{"formula": "MgTiFe4", "sg": "F-43m", "case": "Mn substituting for Ti, 1 in 4", "xc": "DFT (PBEsol)", "remark": "doubtful", "density of electronic states g(E) within roughly 0.4 eV on either side of the Fermi level [states/eV per atom]": 0.830, "electron spin polarization in an energy window around EF [%]": 8.72, "net spin magnetic moment per cell [μ_B]": 23.76, "maximum local spin moment [μ_B]": 2.800}
{"formula": "SrCu2In5(001)", "sg": "C2/m", "case": "film thickness 12.1 Å", "xc": "DFT (PBEsol)", "surface energy γ [J m⁻²]": 0.75}
{"formula": "η-Ti3N2", "sg": "R-3m", "case": "(11-20) surface, 8.9 Å film", "xc": "DFT (PBEsol)", "density of electronic states g(E) within roughly 0.2 eV on either side of the Fermi level [states/eV per atom]": 0.610}
{"formula": "UPO4Cl(001)", "sg": "Cmcm", "case": "film thickness 7.0 Å", "xc": "HSE06 hybrid DFT", "calculated bandgap [eV]": 3.14}
{"formula": "AuGa", "sg": "P63/mmc", "xc": "HSE06 hybrid DFT", "remark": "doubtful: it includes the strain energy of another functional's geometry", "formation energy from the elements [eV atom⁻¹]": -0.19}
{"formula": "wolframite-type GaTaO4", "sg": "P2/c", "case": "Pt_{Ga}, 25% Pt doping", "xc": "HSE06 hybrid DFT", "cell length a [Å]": 4.604, "unit cell dimension b [Å]": 5.657, "lattice parameter c [Å]": 5.004, "average bond length at the dopant site (6 nearest neighbors) [Å]": 2.082, "ΔV/V (per-atom volumes) [%]": 2.521}
{"formula": "Ca4H7F", "sg": "P-43m", "xc": "DFT (PBEsol)", "conduction-band effective mass [mₑ]": 0.56}
{"formula": "Co2PdSi2", "sg": "P4/mbm", "xc": "r2SCAN meta-GGA", "cell volume per atom [Å3/atom]": 11.5}
{"formula": "Rh2AgZn3", "sg": "P4/mmm", "xc": "HISS", "density of electronic states g(E) within roughly 0.2 eV on either side of the Fermi level [states/eV per atom]": 0.174}
{"formula": "Sr6ZnBi2", "sg": "P31m", "case": "neutral v_{Sr} (4-fold site), simulation box of 27 atoms", "xc": "DFT (PBEsol)", "remark": "doubtful: the average over energy may be far from the value at the Fermi level itself, and can even change the other way", "density of electronic states g(E) within roughly 0.4 eV on either side of the Fermi level [states/eV per atom]": 0.532}
{"formula": "ScAsS(100)", "sg": "P4/nmm", "case": "film thickness 5.5 Å", "xc": "HSE06 hybrid DFT", "calculated bandgap [eV]": 0.00}
{"formula": "MgRh5Zn4(110)", "sg": "P4/mmm", "case": "film thickness 4.2 Å", "xc": "r2SCAN meta-GGA", "density of electronic states g(E) within roughly 0.2 eV on either side of the Fermi level [states/eV per atom]": 1.248}
{"formula": "SrCa5Sn10", "sg": "Amm2", "xc": "DFT (PBEsol)", "K0 [GPa]": 40}
{"formula": "La5In3", "sg": "C2/c", "case": "neutral La_{In} (next to 2 In and 8 La), simulation box of 32 atoms", "xc": "HSE12s", "density of electronic states g(E) within roughly 0.4 eV on either side of the Fermi level [states/eV per atom]": 0.865}
{"formula": "Na2LaTcN4", "sg": "C2", "xc": "DFT (PBEsol)", "absorption edge at α = 10 μm⁻¹ [eV]": 1.935, "R(589 nm) [%]": 31.60, "index of refraction n for 589 nm light": 3.387, "589 nm extinction coefficient": 0.750, "index of refraction n for 193 nm light": 1.714, "193 nm extinction coefficient": 1.812}
{"formula": "CaRhGa3(100)", "sg": "I4mm", "case": "film thickness 12.6 Å", "xc": "r2SCAN+rVV10", "remark": "doubtful: the cell's symmetry or starting geometry may have kept it from a lower structure", "density of electronic states g(E) within roughly 0.2 eV on either side of the Fermi level [states/eV per atom]": 0.513}
{"formula": "Ag5BiTe6", "sg": "C2/m", "case": "neutral v_{Te} (site 2 of 2), 36 atoms per supercell, pure elements as reference", "xc": "DFT (PBEsol)", "defect formation energy [eV]": 0.80}
{"formula": "ScInGaN3", "sg": "Cm", "xc": "HSE06 hybrid DFT", "calculated maximum gap around the Fermi energy [eV]": 2.449, "calculated HOMO-LUMO energy gap ΔEHL [eV]": 2.449}
{"formula": "AgCd2GaSe4", "sg": "Fmm2", "xc": "HSE06 hybrid DFT", "calculated bandgap [eV]": 1.44, "measured": "AgCd2GaSe4 (Pmn21): band gap = 1.7 eV (293 K, optical absorption edge)"}
{"formula": "TaNi7", "sg": "Fm-3m", "case": "neutral Ni vacancy (next to 12 Ni), 32-atom cell, Ta-rich", "xc": "r2SCAN meta-GGA", "defect formation energy [eV]": 1.45}
{"formula": "PdNi5Se8", "sg": "I-4m2", "case": "neutral Pd_{Se} (next to 4 Ni), 28 atoms per supercell, pure elements as reference", "xc": "r2SCAN meta-GGA", "defect formation energy [eV]": 1.60}
{"formula": "InGa4N5", "sg": "Cm", "case": "neutral N vacancy (site 4 of 5), 30-atom cell, from the pure elements", "xc": "r2SCAN+D3(BJ)", "defect formation energy [eV]": 2.88}
{"formula": "YCuAl", "sg": "P31m", "case": "Pb substituting for Al, 1 in 9", "xc": "r2SCAN+SOC", "density of electronic states g(E) within roughly 0.4 eV on either side of the Fermi level [states/eV per atom]": 0.501}
{"formula": "LaYAgCu", "sg": "F-43m", "xc": "DFT (PBEsol)", "cell volume per atom [Å3/atom]": 23.4}
{"formula": "Ga12Al6O2N13As3", "sg": "Cm", "case": "close pair", "xc": "HSE06 hybrid DFT", "remark": "doubtful: it includes the strain energy of another functional's geometry", "defect–defect interaction energy (negative if attractive) [eV]": -1.596}
{"formula": "NiAs-type TiSe", "case": "Nb_{Ti}, 1 out of 18", "xc": "r2SCAN meta-GGA", "cell length a [Å]": 3.427, "lattice parameter c [Å]": 6.761, "average bond length at the dopant site (6 nearest neighbors) [Å]": 2.647, "ΔV/V (per-atom volumes) [%]": 0.197}
{"formula": "Co8Pd", "sg": "I4/mmm", "xc": "PBEsol+DMFT", "largest paramagnetic-state d-shell local moment at long times [μ_B]": 0.864, "maximum instantaneous local moment of a d shell [μ_B]": 1.647}
{"formula": "Co3PdNi2(101)", "sg": "P4/mmm", "case": "film thickness 9.8 Å", "xc": "DFT (PBEsol)", "density of electronic states g(E) within roughly 0.2 eV on either side of the Fermi level [states/eV per atom]": 1.332, "electron spin polarization in an energy window around EF [%]": -76.85, "maximum local spin moment [μ_B]": 1.945}
{"formula": "LaRhAl5", "sg": "P4/mmm", "case": "neutral v_{La}, simulation box of 28 atoms", "xc": "DFT (PBEsol)", "density of electronic states g(E) within roughly 0.4 eV on either side of the Fermi level [states/eV per atom]": 0.365}
{"formula": "Ba2Rh(110)", "sg": "P4_2/mnm", "case": "film thickness 10.1 Å", "xc": "HSE06 hybrid DFT", "calculated bandgap [eV]": 0.00}
{"formula": "Y3Al4Ge2", "sg": "P31m", "case": "Sb_{Ge}, 1 out of 6", "xc": "r2SCAN meta-GGA", "cell length a [Å]": 7.159, "lattice parameter c [Å]": 4.182, "average bond length at the dopant site (9 nearest neighbors) [Å]": 3.014, "ΔV/V (per-atom volumes) [%]": 1.751}
{"formula": "MgMn2F6(10-11)", "sg": "R-3", "case": "film thickness 9.2 Å", "xc": "r2SCAN+rVV10", "E_vac − E_VBM [eV]": 5.97}